Simulation summary

KIO4 in I41/a by HSE06 => calculated least direct gap 4.61 eV, density 3.56 g/cm³; vs measured: density 3.618 g/cm³ (tetragonal, 288 K)
Li3Zn2Sn4 in P6_3/mmc, no. 194 by PBE => net moment 0.0 μB/atom
LuAuTe2 in P-3m1, no. 164 by r²SCAN+rVV10 => calculated band gap 0.1 eV
RbCuCoF6 in Cc, no. 9, element: Co by r²SCAN+U+V (U and V by linear response) => largest moment of an atom by r2SCAN+U+V 3.12 μB
NaReO4 in I4_1/a, no. 88 by PBE => volume 15 Å³/atom
Nd2ZnAl in Fm-3m, no. 225 by r²SCAN (remark: 4f moments left out) => net moment 0.0 μB/atom
LiMn2FeO4 in Pmn2_1, no. 31 by HSE06 => energy of formation -1.9 eV/atom
GdAuBi in P63/mmc by r²SCAN => density 11.74 g/cm³, energy above competing phases 33 meV/atom, cohesive energy 4.03 eV/atom, states at Fermi level 0.04 per eV per atom
demicheleite-(I) (BiSI) in Pnma, no. 62 by DD-r²SCANH with spin-orbit coupling => calculated band gap 1.7 eV; vs measured: band gap 1.59 eV
NiHfO3 in R-3, no. 148 by r²SCAN+U => energy of formation -2.7 eV/atom
pyrite-type RhTe2 by r²SCAN+rVV10 => volume 23 Å³/atom; vs measured: volume 22.27 Å³/atom (diffraction)
AuBr in Cmcm, no. 63, gap: HSE06, wavelength: 589, thickness: 500 by r²SCAN+D4 with independent particles and HSE06's gap, at long wavelengths => long-wave refractive index by independent particles 2.22, long-wave birefringence by independent particles 0.480